Q: What does MACE-MPA-0 (machine-learned potential) give for monoclinic InCu$_2$YO$_4$ [C2/m, No. 12]?
A: The formation enthalpy is -1.86 eV/atom.

Task: estimate the DFT (LDA) result for orthorhombic Al$_2$LaBaGe$_2$ [Pmm2, No. 25] (remark: doubtful: it includes the strain energy of another functional's geometry).
Answer: formation enthalpy -0.57 eV/atom

Task: estimate the DFT-PBE result for a sheet of GeSSe.
Answer: formation enthalpy -0.17 eV/atom

Task: estimate the MACE-MPA-0 (machine-learned potential) result for NiMnP [P-62m].
Answer: formation enthalpy -0.58 eV/atom

Task: estimate the MACE-MPA-0 (machine-learned potential) result for hexagonal In$_2$CuNi$_3$ [P$\bar{6}$m2, No. 187].
Answer: formation enthalpy 0.00 eV/atom

Q: What does DFT (LDA) give for monoclinic AlGa$_3$In$_4$N$_8$ [Pm, No. 6] (remark: doubtful: it includes the strain energy of another functional's geometry)?
A: The formation enthalpy is -0.52 eV/atom.

Q: What does DFT-PBEsol give for hexagonal nickel monoaluminide [P$\bar{6}$m2, No. 187]?
A: The formation enthalpy is -0.48 eV/atom.
Experimentally, NiAl (Pm-3m) has a formation enthalpy of -132.6 kJ/mol (solution calorimetry).

Q: What does LAK give for rhombohedral InAlO$_3$ [R3c, No. 161] (remark: doubtful: it includes the strain energy of another functional's geometry)?
A: The formation enthalpy is -2.59 eV/atom.

Q: What does PET-MAD-S 1.6 (machine-learned potential) give for hexagonal Nb$_2$Zr$_7$ [P$\bar{6}$m2, No. 187]?
A: The formation enthalpy is 0.07 eV/atom.

Task: estimate the AM05 result for orthorhombic PtPdGe$_2$ [Pmc2$_1$, No. 26] (remark: doubtful: it includes the strain energy of another functional's geometry).
Answer: formation enthalpy -0.51 eV/atom

Task: estimate the MS2 result for delta2-molybdenum mononitride (remark: doubtful: it includes the strain energy of another functional's geometry).
Answer: formation enthalpy -0.14 eV/atom
In the lab, MoN (phase not stated) shows a formation enthalpy of -70 kJ/mol.

Task: estimate the DFT-PBEsol result for cubic NiHfSi [F$\bar{4}$3m, No. 216].
Answer: formation enthalpy -0.84 eV/atom

Task: estimate the DFT-PBEsol result for Ba2BiNbO6 [Pmm2].
Answer: formation enthalpy -2.49 eV/atom

Q: What does MACE-MPA-0 (machine-learned potential) give for hexagonal chromium arsenide [P6$_3$/mmc, No. 194]?
A: The formation enthalpy is -0.18 eV/atom.

Q: What does DFT-PBEsol give for hexagonal CoMnY$_2$O$_6$ [P$\bar{6}$m2, No. 187] (remark: not the ground state)?
A: The formation enthalpy is -2.45 eV/atom.

Task: estimate the MACE-MPA-0 (machine-learned potential) result for cubic MgCuAl<sub>4</sub>O<sub>8</sub> [F-43m].
Answer: formation enthalpy -2.78 eV/atom

Q: What does PBE+D3(BJ) give for kyanite (Al$_2$SiO$_5$) [P$\bar{1}$, No. 2] (remark: doubtful: it includes the strain energy of another functional's geometry)?
A: The formation enthalpy is -2.97 eV/atom.
Experimentally, it has a formation enthalpy of -2594.2 kJ/mol (kyanite, 298 K, assessed for consistency with phase equilibria).

Task: estimate the MACE-MPA-0 (machine-learned potential) result for orthorhombic magnesium sulfate [Pnma, No. 62].
Answer: formation enthalpy -2.13 eV/atom
In the lab, it shows a formation enthalpy of -1290 kJ/mol, or -2.22 eV/atom (powder, 298.15 K, HCl solution calorimetry by Ko and Daut).

Q: What does DFT-PBEsol give for trigonal NbSiC$_2$ [P3m1, No. 156] (remark: doubtful: it includes the strain energy of another functional's geometry)?
A: The formation enthalpy is 0.06 eV/atom.

Task: estimate the DFT-PBEsol result for HfTaMoSi₆ [P2, #3].
Answer: formation enthalpy -0.57 eV/atom

Q: What does AM05 give for tetragonal NbZrPb$_2$O$_6$ [P4mm, No. 99] (remark: doubtful: it includes the strain energy of another functional's geometry)?
A: The formation enthalpy is -2.18 eV/atom.

Task: estimate the DFT-PBE result for orthorhombic Al$_3$NiRu$_2$ [Pmmm, No. 47].
Answer: formation enthalpy -0.71 eV/atom

Task: estimate the DFT-PBE result for L12 Pd$_3$Au.
Answer: formation enthalpy -0.04 eV/atom

Task: estimate the PBEsol+D3(BJ) result for rhombohedral PbMgCSe [R3m, No. 160] (remark: doubtful: it includes the strain energy of another functional's geometry).
Answer: formation enthalpy 0.63 eV/atom